First-principles data

TaTiMo2 (C2/m, No. 12) was studied in DFT-PBEsol, where its DOS within ~0.2 eV of E_F equals 1.092 states/eV per atom, its ⟨v_F⟩ equals 4.614 10⁵ m/s, its Voigt–Reuss–Hill shear modulus equals 67.37 GPa, its VRH Young's modulus equals 183.0 GPa, its Drude ħω_p (rms average over x, y and z) equals 7.206 eV and its ⟨ρλ⟩ (orientational average) equals 5.438 10⁻¹⁶ Ω m².
Within DFT (LDA), Sn2S3Se (Pmn21) is found to have a computed energy band gap of 0.74 eV.
Within DFT (LDA), MgHgZnS3 (P3m1, No. 156) is found to have an average electron effective mass of 0.12 mₑ.
Cs4KNaAt6 (C2/m) was studied in r2SCAN-L (remark: doubtful), where its orientationally averaged effective hole mass (harmonic average) equals 1.438 mₑ.
Within PBE0, ordered In0.4Al0.6P (I-4m2, No. 119) is found to have a softest optical mode frequency at q = 0 (negative if unstable) of 63.21 cm^-1.
Ba2AgCuTe2F2 (P-4m2, No. 115) was studied in SevenNet-l3i5 (machine-learned potential), where its softest optical mode frequency at q = 0 (negative if unstable) equals -44.50 cm^-1.
Within DFT-r2SCAN, VPd2 (Immm) is found to have a DOS within ~0.2 eV of E_F of 0.811 states/eV per atom and a ⟨v_F⟩ of 4.124 10⁵ m/s.
Within DFT-r2SCAN, fluorite CdF2 (Fm-3m, No. 225) (under uniaxial strain of -1.5% in the [111] direction) (remark: doubtful: two programs disagree under PBEsol) is found to have an isotropic average of the lattice thermal conductivity tensor at 300 K of 5.210 W m⁻¹ K⁻¹, a lattice contribution to the thermal conductivity normal to the c axis at 300 K of 5.051 W m⁻¹ K⁻¹, a κ_L,c(300 K) of 5.526 W m⁻¹ K⁻¹ and an average lattice thermal conductivity of the isotopically pure crystal at 300 K of 5.229 W m⁻¹ K⁻¹. Measurements on unstrained CdF2 (Fm-3m) find a thermal conductivity of 4.4 W/(m K) (300 K, steady-state longitudinal heat flow) and a thermal conductivity of 4.3 W/(m K) (300 K).